Simulation summary

crystal; space group; case; theory; incompressibility [GPa]; experimental value
TaWRuC; P-6m2; -; PET-MAD-S 1.6 (machine-learned potential); 280; -
AlB2P2Sb; I-4m2; -; PET-OMAD-S (machine-learned potential); 107; -
AgAuMg2Sb2; P-4m2; -; GGA-PBEsol; 73; -
rock-salt sodium bromide; Fm-3m; -; GGA-PBEsol; 23; bulk modulus = 20.7 GPa (adiabatic)
RuRh2Al3; P-3m1; -; PET-OMAD-S (machine-learned potential); 195; -
LaSr; P4/mmm; -; PET-OMAD-S (machine-learned potential); 18; -
scheelite-type strontium molybdate(VI); I41/a; -; GGA-PBEsol; 72; bulk modulus = 73 GPa (from elastic constants compiled in Landolt-Börnstein)
Ir2Sb; Fm-3m; -; r²SCAN; 218; -
Al2AuCu; P2/m; -; PET-OMAD-S (machine-learned potential); 120; -
antifluorite dipotassium monosulfide; -; external pressure of 4 GPa; GGA-PBEsol; 37; -
CdS2Zn; P-4m2; -; LDA; 76; -
Al3Cu2Ni; P4/mmm; -; PET-OMAD-S (machine-learned potential); 131; -